Calculated properties

## ScInN2 [C2/c]
HSEsol results
calculated max. energy gap near EF: 2.744 eV
calculated E_gap (HOMO-LUMO): 2.744 eV

## triclinic Cd2Mg2S7Zn3 [No. 1], neutral Zn antisite on the Cd site (site 2 of 2), 28-atom supercell, elemental reference states
DFT-HSE06 results
defect formation energy: -0.3 eV

## A-type O3Y2 [No. 164]
DD-PBE0 results
calculated max. energy gap near EF: 6.431 eV
calculated E_gap (HOMO-LUMO): 6.431 eV
expt.: O3Y2 (Ia-3): band gap = 5.8 eV

## scheelite-type CaMoO4
DFT-HSE06 results
calculated bandgap energy: 5.0 eV
expt.: band gap = 4.5 eV (tetragonal scheelite, single crystal, optical absorption)

## rhombohedral N2TaY [No. 166], N-site O, substituted fraction x = 1/14
SOGGA11 results
DOS near EF (about ±0.4 eV): 0.333 states/eV per atom

## Mg2Pt5Sb [Pbam], neutral Mg vacancy, 32-atom cell
r2SCAN+SOC results
DOS near EF (about ±0.4 eV): 0.309 states/eV per atom

## tetragonal Al2Ni2Y [No. 139], neutral Al antisite on the Ni site (4-fold site), 30-atom supercell, elemental reference states
MS-PBEl results
remark: doubtful: it includes the strain energy of another functional's geometry
defect formation energy: 0.5 eV

## monoclinic Ge2MgO6Sn(001) surface [No. 15], film 10.7 angstroms in thickness
DFT-r2SCAN results
specific surface energy: 0.8 J m-2